(100)-oriented orthorhombic PbGeSSe surface (space group Pmn2₁), 8.0 Å slab
functional: MS2
electron affinity (EA): 3.7 eV

Si₂AsP, neutral phosphorus-on-arsenic antisite (P_As) (site 2 of 3) in a sheet, supercell of 36 atoms
functional: LDA
remark: doubtful
electron affinity (EA): 4.2 eV

zinc-blende ZnSe (space group F-43m), (110) surface, 8.0 Å film
functional: HSE06@PBE
electron affinity (EA): 3.5 eV
lab value: electron affinity 4.12 eV ((110) face, photoemission ionisation energy minus band gap)

(110)-oriented chalcopyrite silver gallium selenide surface (space group I4̄2d), 8.6 Å slab
functional: AM05
electron affinity (EA): 4.2 eV